DFT results

Crystal; Symmetry; System; Method; Remark; Result; expt.
monoclinic Pb3S2BrCl; Cm; -; PET-OMat-S (machine-learned potential); -; volume 33.5 Å3/atom; -
In7PAs6; R3m; -; PET-OMat-S (machine-learned potential); without LO-TO splitting; ω_max(Γ) 294 cm-1; -
monoclinic NaLi3H4Se4; C2; -; r2SCAN meta-GGA; -; formation energy per atom -0.72 eV/atom; -
monoclinic Pb3SSe2; C2/m; -; HSE06 hybrid DFT; -; Γ-point frequency of the computational cell's topmost phonon branch 203.6 cm-1; -
rhombohedral CaCd2Zn2Te5; R3m; uniaxial strain ∥ [0001]: -1.5%; HSE06 hybrid DFT; -; mean strain normal to the load axis 0.462 %; -
trigonal BaPbSO6; P312; -; WC; -; calculated E_g^dir 1.394 eV; -
scheelite-type CaWO4; -; +1.12% shear deformation between [110] and [001]; PET-MAD-S 1.6 (machine-learned potential); -; "energy relative to the unstrained structure 0.165 meV per atom; σ_shear 0.373 GPa"; -
triclinic Mg3Hf4Zr2N3; P-1; -; PET-OMAD-S (machine-learned potential); -; Debye temperature Θ_D from the average sound velocity 348.6 K; -
hexagonal SrPdAg4; P-6m2; with the lattice vectors of SrPdCu4; r2SCAN meta-GGA; without LO-TO splitting; ω_max(Γ) 347 cm-1; -
orthorhombic K2PdS2; Immm; -; GLLB-SC; -; calculated bandgap energy 2.19 eV; -
tetragonal CsRbH2I4; I422; -; DFT-LDA; doubtful: it includes the strain energy of another functional's geometry; formation energy per atom -1.07 eV/atom; -
tetragonal TiSi2C3; I-4m2; -; MACE-MPA-0+D3(BJ) (machine-learned potential); -; "Voigt–Reuss–Hill shear modulus 71.64 GPa; polycrystalline Young's modulus (Hill) 190.2 GPa; single-crystal elastic constant C11 332.4 GPa; single-crystal elastic constant C12 58.77 GPa; single-crystal elastic constant C13 155.2 GPa; single-crystal elastic constant C33 248.8 GPa"; -
hexagonal BaBr2; P-62m; -1.5% uniaxial strain along [1-100]; TM; -; volume 33.1 Å3/atom; unstrained BaBr2 (Pnma): volume = 33.90 Å³/atom (diffraction)
Ni2Al3In; Pn-3m; -; r2SCAN meta-GGA; -; calculated bandgap energy 0.00 eV; -
Ru4S3OCl4; P3m1; -; DFT (PBEsol); doubtful: it includes the strain energy of another functional's geometry; formation energy per atom -0.45 eV/atom; -
orthorhombic In2SSe2; Imm2; -; HSE06 hybrid DFT; -; calculated bandgap energy 1.79 eV; -